## Ba2XeO6 (P-3m1)
r2SCAN+rVV10 results
G: 38 GPa
modulus of elasticity: 99 GPa

## Cu3 O12 Pt2 Ta2 (Pn-3)
r2SCAN+U results
mean atomic volume: 11.0 Å³ per atom

## Mg1 Se1 Te1 Zn1 (R3m)
HSEsol results
calculated lowest direct bandgap: 2.45 eV
calculated band gap with SOC: 2.16 eV
density ρ: 4.54 g/cm^3
ΔE vs. competing phases: 37 meV/atom

## Ba1 Ca2 N1 Te1 (P4/mmm)
GGA-PBEsol results
formation energy from the elements: -1.03 eV/atom

## Pa3P4 (I-43d)
r²SCAN results
mean atomic volume: 20.4 Å³ per atom
expt.: volume 20.00 Å³/atom (diffraction)

## C21 Sc17 Ta4 Ti4 (P-1)
r²SCAN results
mean atomic volume: 13.3 Å³ per atom

## In1 Mo8 O16 Rb1 (P-1)
HSE results
calculated band gap: 1.02 eV

## Tc3Ge (P42/mnm)
GGA-PBEsol results
G: 125 GPa
modulus of elasticity: 327 GPa

## GaAl3O6 (R-3)
r²SCAN results
formation energy from the elements: -2.99 eV/atom

## Cs3 Te4 V1 (Pnma)
GGA-PBEsol results
G: 4 GPa
modulus of elasticity: 12 GPa

## Ca1 Ga2 O7 Sm2 (Cc)
r²SCAN results
mean atomic volume: 12.0 Å³ per atom

## CaIrO4 (P21), neutral O vacancy
r²SCAN results
total magnetic moment difference (cell with one vacancy minus perfect cell): 0.67 μB